First-principles data

When Ba3NiTe4 (I-4m2) is calculated with DFT (r2SCAN), the cell volume per atom is 38 Å3/atom.
When Zn6FeGaO9 (P6_3/mmc) is calculated with r2SCAN+U, the cell volume per atom is 11 Å3/atom.
When Bi2PtO5 (Immm) (spin-unpolarized) is calculated with r2SCAN+rVV10, the cell volume per atom is 14 Å3/atom.
We ran r2SCAN+rVV10 on YC (P-6m2) and found that its cell volume per atom is 16 Å3/atom.
When K2BaTe2 (P4/nmm) is calculated with r2SCAN+rVV10, the cell volume per atom is 41 Å3/atom.
We ran DFT (r2SCAN) on CrNiSi2 (R3) and found that its cell volume per atom is 12 Å3/atom.
When K2Ba6Cr2ZrTiRu4O24 (C2/m) is calculated with DFT (r2SCAN), the cell volume per atom is 13 Å3/atom.
We ran DFT (r2SCAN) on SrAg2SnO4 (Pc) and found that its cell volume per atom is 15 Å3/atom.
We ran r2SCAN+U on Ca4NiO5 (C2/m) and found that its cell volume per atom is 13 Å3/atom.
We ran DFT (r2SCAN) on CoAgGe (Pnma) and found that its cell volume per atom is 14 Å3/atom.
When Bi2Sb3P3 (C2/c) is calculated with r2SCAN+rVV10, the cell volume per atom is 28 Å3/atom.
We ran DFT (r2SCAN) on HfFeSi3 (P6_3/mmc) and found that its cell volume per atom is 14 Å3/atom.
We ran r2SCAN+rVV10 on BAsF6 (P-1) and found that its cell volume per atom is 13 Å3/atom.
When La2PdSiO6 (C2/m) is calculated with DFT (r2SCAN), the cell volume per atom is 14 Å3/atom.
When SrMn2Ge (Cmcm) is calculated with DFT (r2SCAN), the cell volume per atom is 22 Å3/atom.
When CdAl3Sb5 (P-4) is calculated with r2SCAN+rVV10, the cell volume per atom is 32 Å3/atom.
We ran r2SCAN+rVV10 on BiGa2O5 (P2_1/c) and found that its cell volume per atom is 11 Å3/atom.
When Zn3GeO5 (P6_3/mmc) is calculated with DFT (r2SCAN), the cell volume per atom is 10 Å3/atom.
We ran r2SCAN+rVV10 on GeWTe3 (P1) and found that its cell volume per atom is 27 Å3/atom.
When LaCoGe (I41md) is calculated with DFT (r2SCAN), the cell volume per atom is 22 Å3/atom. Experimentally, LaCoGe (P4/nmm) has a volume of 20.60 Å³/atom (diffraction).
We ran DFT (r2SCAN) on CuVO2 (R-3m) and found that its cell volume per atom is 11 Å3/atom.
We ran DFT (r2SCAN) on Rb4K2Zr2Se2BrClF8 (P4mm) and found that its cell volume per atom is 26 Å3/atom.
We ran DFT (r2SCAN) on Rh3WO8 (Immm) and found that its cell volume per atom is 11 Å3/atom.
We ran DFT (r2SCAN) on RbBa5Fe5WO16 (P6_3mc) and found that its cell volume per atom is 15 Å3/atom.